Simulation summary

1. Ba2PbHf3O9 (space group P4/mmm), -1.5% biaxial strain in the (110) plane: PBE (remark: doubtful) mh* (harmonic average over directions) 1.422 m_0
2. Hf2NbTa2C5 (space group Imm2), +2.25% shear strain between [100] and [001]: PBE (remark: doubtful: the k-mesh, or the interpolation on it, may be too coarse) density of states N(E) averaged over approximately EF ± 0.2 eV 0.308 states/eV per atom
3. cubic Li3TlTe3 (space group No. 221), (111) in-plane biaxial strain of +1%: PW91 density of states N(E) averaged over approximately EF ± 0.2 eV 0.442 states/eV per atom
4. hexagonal silica (space group No. 180), (0001) in-plane biaxial strain of +2.4%: PBEsol CBM effective mass 0.52 m_0 [lab value: SiO2 (amorphous): electron mass = 0.5 m_e (film, tunnelling effective mass, thermally grown thin oxide, Fowler-Nordheim tunnelling)]
5. orthorhombic Hf2ZrNbO8 (space group No. 25), (001) in-plane biaxial strain of +0.8%: PET-OMat-S (machine-learned potential) energy difference ΔE with respect to the unstrained lattice 2.382 meV/atom, mean in-plane normal stress in the tension-positive convention 4.197 GPa
6. tetragonal titanium monosilicide (space group No. 129): PBEsol density of states N(E) averaged over approximately EF ± 0.2 eV 1.038 states/eV per atom
7. Al3P2As (space group Imm2): PBE wavenumber of the lowest-lying optical phonon at the Brillouin zone centre (negative if imaginary) 113.0 1/cm
8. orthorhombic TiTa (space group No. 65), under uniaxial strain of -2.4% in the [100] direction: PBEsol first-shell Ti bond distance (max.) 2.805 angstrom, average Poisson strain 1.032 %
9. orthorhombic CeLaZn4 (space group No. 44): MACE-MPA-0 (machine-learned potential) wavenumber of the lowest-lying optical phonon at the Brillouin zone centre (negative if imaginary) 54.92 1/cm
10. tetragonal ordered PbZr0.5Ti0.5O3 (space group No. 123), external pressure of 7.5 GPa: MACE-MPA-0 (machine-learned potential) average volume per atom 13.1 Å3/atom
11. In2Cu (space group P4/mmm), at 20 GPa: PBE+D3(BJ) (remark: doubtful) average Fermi velocity 11.46 10⁵ m/s
12. monoclinic ordered CsSn2Cl2.5Br2.5 (space group No. 8), under uniaxial strain of +1.2% in the [100] direction: PBE calculated minimum direct band gap 3.078 eV
13. monoclinic PtNi3Si4 (space group No. 6), (001) in-plane biaxial strain of -0.5%: MACE-MPA-0 (machine-learned potential) average volume per atom 12.9 Å3/atom
14. tetragonal NaBiF2Br2 (space group No. 99): HSE06 calculated band gap 2.42 eV
15. orthorhombic Ba2TiRuO6 (space group No. 25), [010], [100] shear strain component = +2.25%: PBEsol average distance from each atom to its closest neighbor 2.137 angstrom, shortest center-to-vertex distance in the Ti coordination polyhedron 1.959 angstrom, first-shell Ti bond distance (max.) 2.009 angstrom
16. monoclinic ZrSiP2I2 (space group No. 6), external pressure of 0.5 GPa: rev-vdW-DF2 calculated band gap 0.00 eV
17. B1 yttrium nitride: PBEsol mass density 5.973 g/cm3, average distance from each atom to its closest neighbor 2.428 angstrom, lattice parameter a 4.855 angstrom, avg. NN distance at the Y site (6 neighbors) 2.428 angstrom [lab value: density = 5.9 g/cm³, a = 4.88 Å (X-ray diffraction)]
18. monoclinic ordered Ge0.75Si0.25O2 (space group No. 12): PBE mass density 5.540 g/cm3, average distance from each atom to its closest neighbor 1.847 angstrom, lattice parameter a 8.837 angstrom, lattice parameter b 5.722 angstrom, unit-cell parameter c 4.434 angstrom, lattice parameter β (conventional cell) 90.15 °
19. monoclinic ordered Sn1.5Ge0.5SiN4 (space group No. 6), under biaxial strain of +3% in the (001) plane, other dimensions fixed: PBEsol mean in-plane normal stress in the tension-positive convention 8.393 GPa
20. AlB2-type lutetium diboride, (0001) in-plane biaxial strain of -1.5%: PET-MAD-S 1.6 (machine-learned potential) average volume per atom 10.8 Å3/atom [lab value: unstrained LuB2 (P6/mmm): volume = 11.26 Å³/atom (diffraction)]
21. trigonal LaBiAl2O6 (space group No. 164): PBE (remark: without LO-TO splitting) maximum zone-center phonon frequency (no LO-TO splitting) 840 1/cm
22. tetragonal Cd6RuPtC2 (space group No. 123): r²SCAN magnetic moment 0.17 Bohr magnetons per atom
23. ZrNb2CN2 (space group I4/mmm), -1.5% biaxial strain in the (110) plane: PBE density of states N(E) averaged over approximately EF ± 0.2 eV 0.386 states/eV per atom
24. α-silicon nitride: RPBE CBM effective mass 0.69 m_0 [lab value: Si3N4 (amorphous): electron mass = 0.5 m_e (film, approximate value)]